Calculated properties

1. RbGdHgSe3 (Cmcm): PBE+U cell length a 4.320 angstrom, unit cell dimension b 15.69 angstrom, lattice parameter c 11.24 angstrom
2. LiScSTe (Pmm2): DFT-PBEsol cell length a 4.174 angstrom, unit cell dimension b 4.967 angstrom, lattice parameter c 4.182 angstrom, ρ_calc 4.051 g/cm^3, mean nearest-neighbor separation 2.501 angstrom, distance from sulfur to the closest atom in its first coordination shell 2.412 angstrom
3. Cd2HgSeTe2 (P3m1), (0001) in-plane biaxial strain of +1.5%: DFT-r2SCAN cell length a 4.630 angstrom, lattice parameter c 10.96 angstrom, ρ_calc 6.200 g/cm^3, mean nearest-neighbor separation 2.764 angstrom, distance from tellurium to the closest atom in its first coordination shell 2.833 angstrom, maximum distance from Te to its first-shell neighbors 2.847 angstrom
4. CrF2 (P2_1/c), uniaxially strained by +2.25% along [100]: DFT-r2SCAN cell length a 3.625 angstrom, unit cell dimension b 4.645 angstrom, lattice parameter c 5.528 angstrom, ρ_calc 3.820 g/cm^3, mean nearest-neighbor separation 1.978 angstrom, distance from fluorine to the closest atom in its first coordination shell 1.978 angstrom [measured: CrF2 (P21/c): a = 3.505 Å (diffraction cell quoted from ICSD 31827, on the paper's own axes); unstrained CrF2 (P21/c): density = 3.79 g/cm³ (298 K)]